According to r²SCAN, C2 Ga2 V1 Zr3 (#164) has a density of 6.450 g/cm³, a mean distance to the nearest neighbour of 2.382 Å, a lattice constant a of 3.246 Å, a lattice constant c of 27.55 Å and a mean distance from the V site to its 3 nearest neighbours of 2.113 Å.

According to PBEsol+DMFT, CoPt3Fe4 (C2/m) has a largest lasting moment of a d shell in the paramagnet of 2.578 μB and a largest instantaneous moment of a d shell of 2.799 μB.

According to OFR2, dizirconium carbide (#164) has a volume of 17.1 Å³ per atom.

According to LDA, Al1 Ga1 N2 Ti4 (#187) has a density of states within about 0.2 eV of the Fermi level of 0.434 states/eV per atom.

At the MACE-MPA-0 (machine-learned potential) level, Y6FeAs2 (P-62m) (remark: without LO-TO splitting) shows a highest zone-center phonon frequency of 160 cm⁻¹.

According to r²SCAN, BaSc2FeO6 (R-3) has a volume of 13.3 Å³ per atom.

According to SevenNet-0 (machine-learned potential), Mg2Pb3Se3S2 (Imm2) (-1.5% uniaxial strain along [100]) has a volume of 25.2 Å³ per atom.

According to r2SCAN+rVV10, Mn6GaGe (P4/mmm) has a volume of 13.1 Å³ per atom.

At the r2SCAN+D3(BJ) level, ordered Hf₀.₂Ti₀.₈Se₂ (#164) shows a density of 5.717 g/cm³, a mean distance to the nearest neighbour of 2.572 Å, a lattice constant a of 3.585 Å, a lattice constant c of 30.27 Å and a mean distance from the Se site to its 3 nearest neighbours of 2.572 Å.

According to HSE06, Ag5 W1 Zn4 (#123) has a density of states within about 0.2 eV of the Fermi level of 0.307 states/eV per atom.

At the HSE06 level, In2 Mg3 Pd4 (#164) shows a volume of 17.1 Å³ per atom.

Experiment gives unstrained ZnS (4-layer polytype, P63mc) a volume of 19.81 Å³/atom (diffraction). At the r²SCAN level, 4H-zinc sulfide (-2% [11̄00] uniaxial strain) shows a volume of 19.4 Å³ per atom.